Calculated properties

We ran LAK on tetragonal Sr<sub>2</sub>PtH<sub>4</sub> (space group #139) and found that its calculated direct gap E<sub>g</sub>,dir is 1.620 eV.
We ran r²SCAN on monoclinic Ag<sub>2</sub>In<sub>2</sub>TeS<sub>3</sub> (space group #5) (on the lattice of Ag2Ga2TeS3) and found that its calculated direct gap E<sub>g</sub>,dir is 0.987 eV.
We ran HSE06+D3(BJ) on gamma-InSe (space group R3m) (+1.5% uniaxial strain along [1-100]) and found that its calculated direct gap E<sub>g</sub>,dir is 1.036 eV. In experiments on unstrained InSe (rhombohedral, R3m), the smallest direct gap is 1.35 eV.
We ran HSE on Au2GeS4Zn (space group I-42m, No. 121) and found that its calculated direct gap E<sub>g</sub>,dir is 0.749 eV and its harmonic average of the effective mass of holes over crystal directions is 0.265 m0.
We ran GGA-PBEsol on rhombohedral Cd<sub>4</sub>PbS<sub>5</sub> (space group #160) (on the lattice of Cd4HgS5) and found that its calculated direct gap E<sub>g</sub>,dir is 1.352 eV.
We ran HSE on InPO4 (space group I41/amd) and found that its calculated direct gap E<sub>g</sub>,dir is 5.160 eV.
When Be3Zn3S5Se (space group P3m1) is calculated with HSE, the calculated direct gap E<sub>g</sub>,dir is 3.364 eV.
We ran rev-vdW-DF2+U on tetragonal Lu<sub>2</sub>MoO<sub>6</sub> (space group #121) and found that its calculated direct gap E<sub>g</sub>,dir is 3.660 eV.
When orthorhombic GaAlN<sub>2</sub> (space group #59) (+1.5% shear strain between [010] and [001]) is calculated with DD-RSH-CAM, the calculated direct gap E<sub>g</sub>,dir is 4.238 eV.
We ran CAM-B3LYP on AlCl2I (space group C2/m) (on the lattice of GaCl2I) and found that its calculated direct gap E<sub>g</sub>,dir is 7.829 eV.
When orthorhombic Al<sub>3</sub>B<sub>2</sub>As<sub>5</sub> (space group #44) (+3% biaxial strain in the (100) plane) is calculated with r²SCAN, the calculated direct gap E<sub>g</sub>,dir is 1.106 eV.
When SnHf2SiO8 (space group P2/m) is calculated with PBE0, the calculated direct gap E<sub>g</sub>,dir is 4.763 eV.
We ran r²SCAN+SOC on Mg2BeCd3Te6 (space group P3m1) and found that its calculated direct gap E<sub>g</sub>,dir is 1.374 eV.
We ran MS2 on CuAu-I ordered InGaAs<sub>2</sub> and found that its calculated direct gap E<sub>g</sub>,dir is 0.234 eV. In the lab, Ga0.5In0.5As (alloy, F-43m) shows a band gap of 0.72 eV (polycrystal, 300 K, direct, n = 5e16 to 2.5e18 cm-3, photoconductivity).
When tetragonal Cd<sub>2</sub>SnGeP<sub>4</sub> (space group #82) (+3.6% biaxial strain in the (100) plane, other dimensions held) is calculated with HSE, the calculated direct gap E<sub>g</sub>,dir is 0.974 eV, the strain-induced change in total energy is 27.73 meV/atom and the avg. in-plane stress (+ = tension) is 4.763 GPa.
We ran HSE on rhombohedral In<sub>6</sub>NP<sub>4</sub>As (space group #146) (+1% biaxial strain in the (0001) plane) and found that its calculated direct gap E<sub>g</sub>,dir is 0.455 eV.
We ran AM05 on monoclinic RbNaMgO<sub>2</sub> (space group #15) (at 15 GPa) and found that its calculated direct gap E<sub>g</sub>,dir is 3.794 eV.
When tetragonal NaHg<sub>2</sub>GaTe<sub>4</sub> (space group #121) is calculated with HSE, the calculated direct gap E<sub>g</sub>,dir is 0.829 eV and the harmonic average of the effective mass of holes over crystal directions is 0.204 m0.
When Ga2AlP2As (space group P3m1) (+1.2% biaxial strain in the (0001) plane) is calculated with GGA-PBEsol, the calculated direct gap E<sub>g</sub>,dir is 1.226 eV.
We ran r²SCANh on In2SnTeO8 (space group Cmmm) (at 2 GPa) and found that its calculated direct gap E<sub>g</sub>,dir is 2.479 eV.
When rhombohedral ScAlN<sub>2</sub> (space group #160) (+3% uniaxial strain along [0001], other dimensions held) is calculated with HSE, the calculated direct gap E<sub>g</sub>,dir is 4.433 eV.
When hexagonal CaAlAsO (space group #186) is calculated with N12-SX, the calculated direct gap E<sub>g</sub>,dir is 3.514 eV.
We ran B3PW91 on rhombohedral BeHg<sub>2</sub>ZnTe<sub>4</sub> (space group #160) (+2.4% biaxial strain in the (10-10) plane) and found that its calculated direct gap E<sub>g</sub>,dir is 0.839 eV.
When rhombohedral Lu<sub>2</sub>OSeF<sub>2</sub> (space group #166) (on the lattice of La2OSeF2) is calculated with r²SCAN, the calculated direct gap E<sub>g</sub>,dir is 2.110 eV.
When orthorhombic CsRb<sub>2</sub>MgBr<sub>5</sub> (space group #71) is calculated with r²SCAN, the calculated direct gap E<sub>g</sub>,dir is 4.509 eV.
We ran GGA-PBEsol on tetragonal BeZnGe<sub>2</sub>As<sub>4</sub> (space group #82) (+2.25% shear strain between [100] and [001]) and found that its calculated direct gap E<sub>g</sub>,dir is 0.685 eV.
We ran LDA on β-Si<sub>3</sub>N<sub>4</sub> (space group #176) (at 6 GPa) and found that its calculated direct gap E<sub>g</sub>,dir is 4.449 eV. Measurements on Si3N4 (cubic spinel, Fd-3m) at ambient pressure find a band gap of 4.8 eV (powder, soft X-ray absorption and emission spectroscopy).
We ran DD-RSH-CAM on NaLaTe2 (space group R-3m) and found that its calculated direct gap E<sub>g</sub>,dir is 3.083 eV.
We ran PBE0@PBE on powellite (CaMoO<sub>4</sub>) and found that its calculated direct gap E<sub>g</sub>,dir is 5.938 eV. Experiment gives it a band gap of 3.79 eV (tetragonal scheelite, powder, UV-vis diffuse reflectance).
We ran r²SCAN on rhombohedral MgCN<sub>2</sub> (space group #166) and found that its calculated direct gap E<sub>g</sub>,dir is 5.227 eV.
When monoclinic Mg<sub>3</sub>Zn<sub>2</sub>O<sub>5</sub> (space group #12) (+1.5% biaxial strain in the (010) plane, other dimensions held) is calculated with DSH, the calculated direct gap E<sub>g</sub>,dir is 6.095 eV.
When monoclinic KTlS (space group #11) is calculated with PBEsol+D3(BJ), the calculated direct gap E<sub>g</sub>,dir is 1.598 eV.